| Compound | Symmetry | Case | Method | Remark | Result | measured |
|---|---|---|---|---|---|---|
| monoclinic SrY$_{2}$Te$_{4}$ | P2/m, no. 10 | - | strained cells' stresses (r²SCAN+rVV10) | - | longitudinal modulus used as AMSET input 64 GPa | - |
| orthorhombic TbReCo | Cmcm, no. 63 | (0 2 1) slab | DFT (r2SCAN) | - | workfunction 3.02 eV | - |
| Ca3Fe5GaAs6 | P1 | double counting: fixed, bands: r2scan, kelvin: 600, wavelength: 5000 | r²SCAN+DMFT at 600 K with no U on the anions and a fixed double counting | as a metal, which may be false | paramagnetic gap from the DMFT optics calculation 0.0 eV; reflectivity at 5000 nm (DMFT) 77 %; DMFT absorption coefficient at 5000 nm 19.2 per μm; DMFT optical spectral weight below 0.5 eV relative to band theory 83 %; flat-surface solar absorptivity calculated by DMFT 53 %; DMFT luminous transmittance of a 10 nm thick metallic film 39 % | - |
| monoclinic Rb$_{2}$ZrTe$_{3}$ | P2$_{1}$/c, no. 14 | (1 0 0) slab | DFT (r2SCAN) | - | surface energy 0.18 J/m2 | - |
| monoclinic CsGe$_{8}$H | P2$_{1}$/m, no. 11 | - | hybrid DFT (HSE06) | - | calculated energy band gap 0.70 eV | - |
| rhombohedral In$_{2}$Sn$_{2}$Te$_{3}$ | R$\bar{3}$m, no. 166 | - | vdW-DF-cx | - | volumetric mass density 6.47 g/cc; energy above the convex hull of competing phases 7 meV/atom; density of states at the Fermi energy 0.07 per eV per atom | - |
| orthorhombic TlBaPbBiAsF$_{5}$ | Pmn2$_{1}$, no. 31 | - | rev-vdW-DF2 | - | net spin moment 0.00 Bohr magnetons per atom | - |
| monoclinic BaCrTeO$_{6}$ | C2, no. 5 | - | hybrid DFT (HSE06) | - | calculated direct band gap 2.89 eV | - |
| rhombohedral SrPbO$_{3}$ | R$\bar{3}$, no. 148 | - | hybrid DFT (HSE06) | - | calculated direct band gap 3.09 eV; volumetric mass density 7.22 g/cc; energy above the convex hull of competing phases 12 meV/atom | SrPbO3 (Pnma): band gap 1.76 eV (optical); SrPbO3 (orthorhombic distorted perovskite, Pnma): density 7.79 g/cm³ |
| trigonal Ho$_{8}$Bi$_{3}$O$_{8}$Te | P$\bar{3}$m1, no. 164 | - | DFT (r2SCAN) | - | bulk modulus K 106 GPa | - |
| orthorhombic SmSbS$_{3}$ | Pnma, no. 62 | - | HSE06+D3 | 4f moments left out | net spin moment 0.00 Bohr magnetons per atom | - |
| CrBS3 | R-3c | - | hybrid DFT (HSE06) | - | calculated direct band gap 1.69 eV | - |